Compound & Space group & Case & measured & Theory & Remark & Volume [Å³/atom] \\
\hline
Cs3BrI2 & I4/mmm & -2.25% isotropic strain within the (001) plane & - & DFT (PBEsol) & - & 50.8 \\
L12 Fe3Ga & Pm-3m & - & volume 12.45 Å³/atom (diffraction) & DFT (PBEsol) & - & 11.8 \\
chalcopyrite silver gallium selenide & I-42d & - & volume 24.26 Å³/atom (diffraction) & r2SCAN meta-GGA & - & 24.9 \\
Ti3SiO8 & R-3 & - & - & DFT (PBEsol) & - & 8.9 \\
tetragonal potassium niobate & - & +1.5% isotropic strain within the (001) plane & unstrained KNbO3 (P4mm): volume 12.98 Å³/atom (diffraction) & MACE-MPA-0 (machine-learned potential) & - & 13.9 \\
W3CrO12 & Cm & at 5 GPa & - & DFT (PBEsol) & - & 13.2 \\
Fe6ZnSi & P2/m & uniaxially strained by -1.6% along [100] & - & DFT (PBE) & - & 11.7 \\
MgZnO2 & Cm & - & - & MACE-MPA-0 (machine-learned potential) & - & 12.2 \\
PtNi3Al4 & P4/mmm & -1% biaxial strain in the (100) plane & - & DFT (PBE) & - & 12.7 \\
Cd7S5Se2 & I-4m2 & - & - & PET-MAD-S 1.6+D3(BJ) (machine-learned potential) & - & 25.9 \\
Pb3ZrTi2O9 & P4mm & uniaxially strained by +0.8% along [001] & - & MACE-MPA-0 (machine-learned potential) & - & 14.8 \\
Mo3Al5 & P4/mmm & - & - & EAM (force field) & - & 17.2 \\
Lu2GaAlS5O & Cm & - & - & DFT (PBEsol) & - & 19.4 \\
Hf3IrSi4 & Pm & - & - & DFT-LDA & - & 15.5 \\
W3Mo2 & Fmmm & +2% biaxial strain in the (001) plane & - & EAM (force field) & - & 16.2 \\
FeSb (iron monoantimonide) & P63/mmc & ↑↓↑↓ spin stacking of (0001) planes & - & DFT (PBE) & - & 17.1 \\
SnS2 & P63/mmc & - & - & PBE+D3(BJ) & - & 22.1 \\
GeSi2O6 & C2 & - & - & rigid-ion Morse (force field) & - & 13.7 \\
Hg2SeTe & P3m1 & - & - & DFT (PBEsol) & - & 31.8 \\
LaCuOTe & P4/nmm & - & - & PET-OMAD-S+D3(BJ) (machine-learned potential) & doubtful: it relaxed to a cell whose proportions differ from the given one's by over 8% & 18.6 \\
Sc4In2AlN7 & R3m & uniaxially strained by +1.5% along [0001] & - & PET-OMat-S (machine-learned potential) & - & 11.6 \\
α-germanium nitride & - & -1% isotropic strain within the (10-10) plane & - & DFT (PBEsol) & - & 12.3 \\
Ti3GeO8 & Cmmm & -2.4% isotropic strain within the (010) plane & - & rigid-ion Morse (force field) & - & 9.8 \\
MnTe & P63/mmc & at 6 GPa & MnTe (Fm-3m) at ambient pressure: volume 26.73 Å³/atom (diffraction) & DFT (PBEsol) & - & 18.3 \\
Al2CS & P3m1 & -2.4% isotropic strain within the (11-20) plane & - & PBEsol+D3 & - & 14.7 \\
Ba2TiRuO6 & P4/mmm & -3% biaxial strain in the (001) plane & - & PET-OMat-S (machine-learned potential) & - & 12.7 \\
rock-salt silicon carbide & - & uniaxially strained by +2.4% along [111] & unstrained SiC (R3m): volume 10.33 Å³/atom (diffraction) & GFN1-xTB (tight binding) & - & 9.4 \\
WMo4As3P2 & Cm & +1% biaxial strain in the (010) plane & - & SevenNet-0 (machine-learned potential) & - & 16.1 \\
CuAu-I ordered InGaAs2 & P-4m2 & - & - & DFT (PBEsol) & - & 25.4 \\
NiO (nickel oxide) & Fm-3m & - & volume 9.11 Å³/atom (diffraction) & DFT (PBE) & doubtful & 9.0 \\
W4S5Se3 & Cm & Cm order with 25% unlike pairs & - & MACE-MPA-0+D3(BJ) (machine-learned potential) & - & 18.7 \\
MnFe2Co8Ni & Cmm2 & -2.4% isotropic strain within the (001) plane & - & MEAM (force field) & - & 11.0 \\